Simulation summary

[TPSS] CaYGe2 in Amm2, orthorhombic: heat of formation = -0.81 eV atom⁻¹
[r²SCAN+rVV10] Ga2Al2BSb5 in R3m, rhombohedral: heat of formation = 0.00 eV atom⁻¹
[PET-MAD-S 1.6 (machine-learned potential)] K2PtF6 in Fm-3m: heat of formation = -2.40 eV atom⁻¹ [experiment: K2PtF6 (P-3m1): formation enthalpy -2055 kJ/mol (at 298 K, by solution calorimetry)]
[DFT (LDA)] Na2BaSnCl6 in R3, rhombohedral: heat of formation = -1.93 eV atom⁻¹
[DFT (LDA)] SrBi2O6 in P-31m, trigonal: heat of formation = -1.62 eV atom⁻¹
[SevenNet-l3i5 (machine-learned potential)] RbAgZnO2 in I4mm, tetragonal: heat of formation = -0.72 eV atom⁻¹
[WC] ZnSc2SnN4 in I-4, tetragonal (remark: doubtful: it includes the strain energy of another functional's geometry): heat of formation = -0.88 eV atom⁻¹
[DFT-PBEsol] Mg2Ga2PN in Imma, orthorhombic: heat of formation = -0.31 eV atom⁻¹
[RPA@r²SCAN] TaAgZnIn in P4mm, tetragonal: heat of formation = 0.02 eV atom⁻¹
[DFT-PBEsol] Y2PtTe in R-3m: heat of formation = -1.26 eV atom⁻¹
[DFT-r2SCAN] YPd6Sb in P4/mmm, tetragonal: heat of formation = -0.62 eV atom⁻¹
[DFT-r2SCAN] LiBaAlBi2 in I-4m2, tetragonal: heat of formation = -0.69 eV atom⁻¹
[DFT-r2SCAN] Ti4C in I4_1/amd, tetragonal: heat of formation = -0.33 eV atom⁻¹
[r²SCAN+D3(BJ)-ATM] AgBF4 in Cmcm, orthorhombic: heat of formation = -2.50 eV atom⁻¹
[DFT-PBEsol] MgZn2O3 in Immm, orthorhombic: heat of formation = -1.84 eV atom⁻¹
[vdW-DF-cx] CdNS3 in R-3, rhombohedral (remark: doubtful: it includes the strain energy of another functional's geometry): heat of formation = -0.05 eV atom⁻¹
[DFT-HSE06] Mg2Pt in C2/c: heat of formation = -0.70 eV atom⁻¹ [experiment: Mg2Pt (I4/mcm): formation enthalpy -0.6758 eV/atom (powder, 298 K, solution calorimetry in tin)]
[PET-MAD-S 1.6 (machine-learned potential)] CaScPt2Ga2 in P-3m1, trigonal: heat of formation = -1.04 eV atom⁻¹
[r²SCAN+rVV10] CaCuSi2 in P6_3/mmc, hexagonal: heat of formation = -0.28 eV atom⁻¹
[DFT (LDA)] Mo4AlSnC2 in P-6m2, hexagonal: heat of formation = -0.13 eV atom⁻¹
[vdW-DF3-opt1] AgAu2Al in Cm, monoclinic (remark: doubtful: it includes the strain energy of another functional's geometry): heat of formation = -0.23 eV atom⁻¹
[vdW-DF3-opt2] Hg4Cu4As3P in I4mm: heat of formation = 0.17 eV atom⁻¹
[PET-MAD-S 1.6 (machine-learned potential)] Cu2In4SbPTe4 in C222, orthorhombic: heat of formation = -0.34 eV atom⁻¹
[DFT-r2SCAN] RbAgCdTe2 in I-4m2, tetragonal: heat of formation = -0.70 eV atom⁻¹